{"formula": "Li2TaNbO6", "sg": "C2", "case": "+2% uniaxial strain along [010], other dimensions held", "xc": "GGA-PBE", "calculated minimum direct band gap [eV]": 3.865}
{"formula": "Pb2S3Sn", "sg": "P-3m1, no. 164", "case": "at p = 2 GPa", "xc": "PET-OMAD-S (machine-learned potential)", "remark": "without LO-TO splitting", "maximum zone-center phonon frequency (no LO-TO splitting) [cm^-1]": 226}
{"formula": "Ta2S5", "sg": "Cmmm", "xc": "revTPSS", "D(E) averaged from about 0.2 eV below to about 0.2 eV above EF [states/eV per atom]": 0.543}
{"formula": "ordered Hf0.5Ti0.5OsAs", "sg": "Amm2, no. 38", "xc": "LDA", "unit-cell parameter a [Å]": 7.660, "length of lattice vector b [Å]": 11.16, "c-axis lattice parameter [Å]": 6.430, "D_calc [g/cm^3]": 13.71, "mean NN distance [Å]": 2.534, "shortest center-to-vertex distance in the As coordination polyhedron [Å]": 2.461}
{"formula": "GeInNaS4", "sg": "P6_3, no. 173", "case": "at p = 4 GPa", "xc": "GGA-PBE", "unit-cell parameter a [Å]": 6.222, "c-axis lattice parameter [Å]": 11.03, "D_calc [g/cm^3]": 3.043, "mean NN distance [Å]": 2.364, "shortest center-to-vertex distance in the S coordination polyhedron [Å]": 2.158, "distance from sulfur to the furthest atom in its first coordination sphere [Å]": 2.427}
{"formula": "ordered Si0.25Sn0.25Ge0.5O2", "sg": "Cmmm, no. 65", "xc": "SevenNet-0 (machine-learned potential)", "incompressibility [GPa]": 202}
{"formula": "BiO6RbRu2", "sg": "P4/mmm, no. 123", "xc": "SevenNet-l3i5 (machine-learned potential)", "volume [Å3/atom]": 13}
{"formula": "GaPSe4", "sg": "I-4", "case": "-3.6% biaxial strain in the (001) plane", "xc": "GW (G0W0@PBE)", "calculated bandgap [eV]": 2.4}
{"formula": "BrClTi", "sg": "P4/nmm, no. 129", "xc": "HSE", "calculated bandgap [eV]": 3.3}
{"formula": "B6Fe21In2", "sg": "Fm-3m, no. 225", "xc": "GGA-PBE", "maximum site-projected spin moment [μ_B]": 2.680}
{"formula": "ordered MoS0.5Se1.5", "case": "two-dimensional (2D) nanosheet", "xc": "rev-vdW-DF2", "calculated bandgap [eV]": 1.5}
{"formula": "As5ScV3", "sg": "P-62m, no. 189", "case": "at p = 6 GPa", "xc": "revPBE", "D(E) averaged from about 0.2 eV below to about 0.2 eV above EF [states/eV per atom]": 0.668, "spin polarisation in the vicinity of the Fermi level [%]": 30.48, "maximum site-projected spin moment [μ_B]": 0.859}
{"formula": "PbZrO3", "sg": "P4mm", "xc": "PW91", "calculated bandgap [eV]": 2.2}
{"formula": "N5Sc4Y", "sg": "I4/m, no. 87", "case": "-2% equibiaxial strain in (110)", "xc": "GGA-PBEsol", "calculated bandgap [eV]": 0.0}
{"formula": "ordered In0.25Ga0.5Al0.25Sb", "sg": "R3m, no. 160", "xc": "r2SCAN+rVV10", "calculated minimum direct band gap [eV]": 0.212}
{"formula": "Be12Zr", "sg": "I4/mmm", "xc": "PW91", "calculated bandgap [eV]": 0.0}
{"formula": "Cu2CoSnS4", "sg": "Fmm2", "xc": "r²SCAN", "volume [Å3/atom]": 19, "lab value": "Cu2CoSnS4 (I-42m): volume = 19.63 Å³/atom (diffraction)"}
{"formula": "Ba3Si2", "sg": "P43212", "xc": "GGA-PBEsol", "incompressibility [GPa]": 34}
{"formula": "B2 CsI", "case": "-2.4% equibiaxial strain in (110)", "xc": "GGA-PBE", "frequency of the lowest Γ-point optical mode (negative values denote imaginary frequencies) [cm^-1]": 43.78, "one-third of the trace of the high-frequency dielectric tensor": 3.260, "long-wavelength refractive index n∞ averaged over polarisation directions": 1.806, "lab value": "unstrained CsI (Pm-3m): electronic permittivity = 3.02 (290 K), refractive index = 1.74"}
{"formula": "SSeSn", "sg": "P6_3mc, no. 186", "case": "-0.75% equibiaxial strain in (0001)", "xc": "PBE+D3", "remark": "without LO-TO splitting", "maximum zone-center phonon frequency (no LO-TO splitting) [cm^-1]": 318}
{"formula": "ordered Sn0.125Si0.875C", "sg": "R3m, no. 160", "xc": "rSCAN", "remark": "doubtful: it includes the strain energy of another functional's geometry", "formation energy [eV atom⁻¹]": -0.1}
{"formula": "B4GaP5", "sg": "Cm, no. 8", "case": "+2.4% shear, axes [001] and [010]", "xc": "GGA-PBE", "average electron effective mass [m_e]": 0.33}
{"formula": "LaLuO3", "sg": "Pnma, no. 62", "xc": "GGA-PBEsol", "unit-cell parameter a [Å]": 5.981, "length of lattice vector b [Å]": 8.330, "c-axis lattice parameter [Å]": 5.785, "D_calc [g/cm^3]": 8.340, "mean NN distance [Å]": 2.229, "shortest center-to-vertex distance in the La coordination polyhedron [Å]": 2.352}
{"formula": "Ga2PSb", "sg": "R3m", "xc": "GGA-PBEsol", "D_calc [g/cm^3]": 5.011, "mean NN distance [Å]": 2.449, "unit-cell parameter a [Å]": 4.087, "c-axis lattice parameter [Å]": 40.16, "average nearest-neighbor distance at the 4-coordinate P site [Å]": 2.433}
{"formula": "ordered W0.5Mo0.5O2", "sg": "P-6m2, no. 187", "case": "-2% equibiaxial strain in (0001)", "xc": "LDA", "calculated minimum direct band gap [eV]": 1.466}
{"formula": "AlAsGaN", "sg": "Pmm2, no. 25", "case": "(001)-plane biaxial strain: +2.25%, cell clamped out of plane", "xc": "GGA-PBE", "calculated bandgap [eV]": 0.0}
{"formula": "AsBrNi2", "sg": "P-4m2, no. 115", "xc": "MACE-MPA-0 (machine-learned potential)", "remark": "without LO-TO splitting", "maximum zone-center phonon frequency (no LO-TO splitting) [cm^-1]": 234}
{"formula": "CuMg5O6", "sg": "P2/m, no. 10", "xc": "GGA-PBE", "net magnetic moment μ [μ_B/atom]": 0.1}
{"formula": "Se4VW", "sg": "P2_1/c, no. 14", "case": "alternating spin-up and spin-down (001) planes", "xc": "r2SCAN+rVV10", "remark": "doubtful: it includes the strain energy of another functional's geometry", "energy relative to the ferromagnetically initialized configuration [meV per V atom]": 96.94}
{"formula": "rock-salt CaS", "sg": "Fm-3m", "case": "at 1.5 GPa", "xc": "HSE06@PBE", "calculated minimum direct band gap [eV]": 4.438, "lab value": "CaS (Fm-3m) at ambient pressure: smallest direct gap = 5.3 eV"}
{"formula": "Ag9InSn2", "sg": "P-6m2, no. 187", "case": "-2.4% equibiaxial strain in (11-20)", "xc": "GGA-PBEsol", "D(E) averaged from about 0.4 eV below to about 0.4 eV above EF [states/eV per atom]": 0.318}
{"formula": "stannite Cu2CdSnS4", "sg": "I-42m", "xc": "r²SCAN", "volume [Å3/atom]": 21}